Simulation summary

diamond cubic Sn / PET-OMat-S (machine-learned potential) / longitudinal acoustic velocity (polycrystalline average) 3.271 km s⁻¹ / transverse elastic wave velocity in the polycrystal 1.812 km s⁻¹ / Debye temperature from elastic wave velocities 180.6 K; vs observed: Debye temperature = 210 K (gray); Sn (I41/amd): longitudinal speed of sound = 3.32 km/s (293 K, isotropic solid), transverse speed of sound = 1.67 km/s (polycrystal, 295 K)
(100)-oriented Nb<sub>3</sub>V surface (space group Pmma, no. 51), 6.4 Å thick film / GGA-PBE (remark: doubtful: it includes the strain energy of another functional's geometry) / surface energy σ 2.46 J m⁻²
(10-10)-oriented wurtzite GaN surface, 8.4 Å thick film / HSE06@PBE / theoretical E<sub>g</sub> (direct) 2.707 eV; vs observed: bulk GaN (P63mc): band gap = 3.34 eV
InGa2Al2As5 (space group R3m), Sn substituting for Ga (site 1 of 2), 25% Sn / GGA-PBEsol / length of lattice vector a 4.099 angstrom / length of lattice vector c 50.88 angstrom / ⟨d⟩ from the doped site to its 4 NNs 2.688 angstrom / relative variation of the volume per atom 3.509 %
AlVSe<sub>2</sub>Te<sub>2</sub> (space group Pm, no. 6) / vdW-DF-C09 / net spin moment 0.17 Bohr magnetons per atom
WMo (space group Cmmm), neutral H interstitial, 32-atom cell / r²SCAN / N(E) within ~0.4 eV of E<sub>F</sub> 0.515 states/eV per atom
MoSTe (space group P6<sub>3</sub>mc, no. 186), 2D form, 2-layer / PBE+D3(BJ) / cleavage energy 0.80 J m⁻²
Y<sub>4</sub>As<sub>2</sub>Se<sub>3</sub> (space group P-6m2, no. 187) / GGA-PBEsol / formation enthalpy -1.44 eV/atom
(11-20)-oriented HfNbCN surface (space group R3m, no. 160), 4.7 Å thick film / LDA / surface energy σ 3.47 J m⁻²
CaCd<sub>2</sub>Zn<sub>5</sub>O<sub>8</sub> (space group P3m1, no. 156), In-on-Cd substitution (In<sub>Cd</sub>) (site 1 of 2), 25% In substitution / GGA-PBEsol / length of lattice vector a 3.365 angstrom / length of lattice vector c 21.96 angstrom / ⟨d⟩ from the doped site to its 4 NNs 2.151 angstrom / relative variation of the volume per atom 0.390 %
TaWCN (space group Pmm2, no. 25), Nb-on-Ta substitution (Nb<sub>Ta</sub>), 12.5% Nb substitution / r²SCAN / N(E) within ~0.4 eV of E<sub>F</sub> 0.090 states/eV per atom
(001)-oriented WPt surface (space group Pmma, no. 51), 19.9 Å thick film / r²SCAN / WF 5.21 eV